Computed values

| formula | space group | system | expt. | functional | remark | result |
|---|---|---|---|---|---|---|
| monoclinic KLaTi2O6 | #12 | fluorine dopant on an oxygen site (FO) (4-fold site), 1-in-18 replacement | - | TM | - | calculated widest gap near the Fermi level 3.406 eV; calculated gap between filled and empty levels 0.151 eV |
| Na2Li2RuO4 | C2/m | - | - | HSE | not the ground state | calculated widest gap near the Fermi level 2.265 eV; calculated gap between filled and empty levels 2.265 eV; largest spin moment on one atom 1.312 μB |
| monoclinic Na2TlAs | #11 | neutral antisite sodium on the thallium sublattice (NaTl), supercell of 32 atoms | - | HSE | - | calculated widest gap near the Fermi level 0.714 eV; calculated gap between filled and empty levels 0.714 eV |
| CsCaMnCl6 | C2 | neutral Cu interstitial, 27-atom cell | - | AM05 | doubtful: the moment doesn't fit the electron count, so bands are partly filled on this k-mesh | calculated widest gap near the Fermi level 0.714 eV; calculated gap between filled and empty levels 0.000 eV |
| rhombohedral NaInSe2 | #166 | mercury dopant on an indium site (HgIn), 1-in-7 replacement | - | HSE | doubtful: a missing or small moment may come from starting with too little spin, or none | calculated widest gap near the Fermi level 1.574 eV; calculated gap between filled and empty levels 0.000 eV; net spin moment of the cell 0.250 μB; largest spin moment on one atom 0.024 μB |
| orthorhombic Ba4Ti3O10 | #42 | vanadium dopant on a titanium site (site 1 of 2), 1-in-6 replacement | - | HSE | - | calculated widest gap near the Fermi level 2.429 eV; calculated gap between filled and empty levels 2.429 eV; net spin moment of the cell 1 μB; largest spin moment on one atom 0.833 μB |
| monoclinic lithium orthotantalate | #13 | - | Li3TaO4 (alloy, Fm-3m): band gap = 4.65 eV | DD-RSH-CAM | - | calculated widest gap near the Fermi level 7.519 eV; calculated gap between filled and empty levels 7.519 eV |
| MgSb2F8 | - | neutral antimony vacancy (VSb) in a sheet, supercell of 33 atoms | - | r²SCAN+D3(BJ)-ATM | - | calculated widest gap near the Fermi level 4.756 eV; calculated gap between filled and empty levels 0.079 eV |
| ZnS | Cm | - | ZnS (zincblende, F-43m): band gap = 3.68 eV (300 K) | r²SCAN+rVV10 | - | calculated widest gap near the Fermi level 2.762 eV; calculated gap between filled and empty levels 2.762 eV |
| cubic barium zirconate | - | niobium dopant on a zirconium site (NbZr), 1-in-8 replacement | undoped BaZrO3 (perovskite, Pm-3m): band gap = 5.0 eV (powder, optical spectroscopy) | HSE | - | calculated widest gap near the Fermi level 3.999 eV; calculated gap between filled and empty levels 0.000 eV |
| tetragonal potassium μ-oxo-bis(pentachlororuthenate(IV)) | #139 | calcium dopant on a potassium site (CaK) (12-fold site), dopant: Ca, 12.5% | - | HISS | doubtful: the cells may be in different spin or electronic states, so their differences needn't come from the stated change | calculated widest gap near the Fermi level 1.814 eV; calculated gap between filled and empty levels 1.814 eV |
| Cu2NiSnO4 | P2/m | - | - | HISS | - | calculated widest gap near the Fermi level 2.829 eV; calculated gap between filled and empty levels 2.829 eV; largest spin moment on one atom 1.765 μB |
| CsAg3Br6 | P1 | neutral Ag interstitial, 30-atom cell | - | LDA | - | calculated widest gap near the Fermi level 1.301 eV; calculated gap between filled and empty levels 0.000 eV |
| hexagonal Bi2Si3O9 | #176 | - | - | HSE | - | calculated widest gap near the Fermi level 5.264 eV; calculated gap between filled and empty levels 5.264 eV |
| orthorhombic Ca3C3Cl2 | #63 | strontium dopant on a calcium site (SrCa) (8-fold site), 1-in-12 replacement | - | B3PW91 | - | calculated widest gap near the Fermi level 2.434 eV; calculated gap between filled and empty levels 2.434 eV |
| monoclinic La3YSc2O9 | #8 | - | - | HSE | - | calculated widest gap near the Fermi level 5.199 eV; calculated gap between filled and empty levels 5.199 eV |
| CaO | P63/mmc | - | CaO (rocksalt, Fm-3m): band gap = 6.9 eV | LDA | - | calculated widest gap near the Fermi level 3.101 eV; calculated gap between filled and empty levels 3.101 eV |
| cubic spinel cadmium indate | - | - | - | SCAN | - | calculated widest gap near the Fermi level 1.484 eV; calculated gap between filled and empty levels 1.484 eV |
| rhombohedral Ge5Si | #155 | - | - | HSE | - | calculated widest gap near the Fermi level 0.626 eV; calculated gap between filled and empty levels 0.626 eV |
| monoclinic KNaTl2O2 | #8 | zinc dopant on a thallium site (ZnTl) (site 1 of 2), 1-in-12 replacement | - | HSE | - | calculated widest gap near the Fermi level 1.674 eV; calculated gap between filled and empty levels 0.000 eV |
| monoclinic BaPtAs2O8 | #12 | tin dopant on an arsenic site (SnAs), 1-in-6 replacement | - | RS-DDH | doubtful | calculated widest gap near the Fermi level 2.347 eV |
| orthorhombic Sr3AsSb | #59 | sulfur dopant on an arsenic site (SAs), 1-in-6 replacement | - | HSE | doubtful: a hybrid seldom loses a moment, so this one has probably kept a false state from its start | calculated widest gap near the Fermi level 1.293 eV; calculated gap between filled and empty levels 0.000 eV; net spin moment of the cell 0.000 μB; largest spin moment on one atom 0.000 μB |
| MgY2HfO6 | P21/c | - | - | r²SCAN | - | calculated widest gap near the Fermi level 5.335 eV; calculated gap between filled and empty levels 5.335 eV |
| rhombohedral Cs4CdNi3F12 | #166 | aluminum dopant on a nickel site (AlNi) (site 1 of 2), 1-in-6 replacement | - | r²SCAN+rVV10 | - | calculated widest gap near the Fermi level 2.525 eV; calculated gap between filled and empty levels 0.000 eV |
| monoclinic RaCuB2O5 | #5 | aluminum dopant on a copper site (AlCu), dopant: Al, 20% | - | HSE | doubtful: the cell's symmetry or starting geometry may have kept it from a lower structure | calculated widest gap near the Fermi level 2.550 eV |
| rhombohedral InGaAl2S6 | #146 | - | - | optB88-vdW | - | calculated widest gap near the Fermi level 1.562 eV; calculated gap between filled and empty levels 1.562 eV |
| tetragonal Cd4ZnS4Te | #119 | selenium dopant on a sulfur site (SeS) (next to 4 Cd), 1-in-12 replacement | - | LDA | - | calculated widest gap near the Fermi level 0.249 eV; calculated gap between filled and empty levels 0.249 eV |
| tetragonal Mg2CuAlSe4 | #121 | silver dopant on a magnesium site (AgMg), 1-in-8 replacement | - | r²SCAN | - | calculated widest gap near the Fermi level 1.954 eV; calculated gap between filled and empty levels 0.000 eV |
| Sr3Al2P4 | C2/c | - | - | TPSS | - | calculated widest gap near the Fermi level 1.365 eV; calculated gap between filled and empty levels 1.365 eV |
| tetragonal Ba2HFBr2 | #115 | - | - | M06-SX | - | calculated widest gap near the Fermi level 5.165 eV; calculated gap between filled and empty levels 5.165 eV |
| hexagonal lithium niobite | #194 | - | - | DD-PBE0 | - | calculated widest gap near the Fermi level 2.275 eV; calculated gap between filled and empty levels 2.275 eV |
| CrN2 | P63/mmc | W substituting for Cr, 1 in 18 | - | revTPSS | - | calculated widest gap near the Fermi level 0.599 eV; calculated gap between filled and empty levels 0.599 eV |